First-principles data

When orthorhombic BaCu$_4$CdO$_4$ (C222$_1$) is calculated with r2SCAN, the E$_{form}$ is -1.11 eV/atom.
When DyAs (Fm-3m) is calculated with PBE, the V/N is 24.6 Å3/atom. Measurements on it find a volume of 24.14 Å³/atom (diffraction).
We ran r2SCAN on tetragonal V$_2$MoSi (P4$_2$/mmc) and found that its calculated electronic band gap is 0.00 eV.
We ran r2SCAN on orthorhombic NaBeN (Pnma) and found that its calculated electronic band gap is 1.25 eV.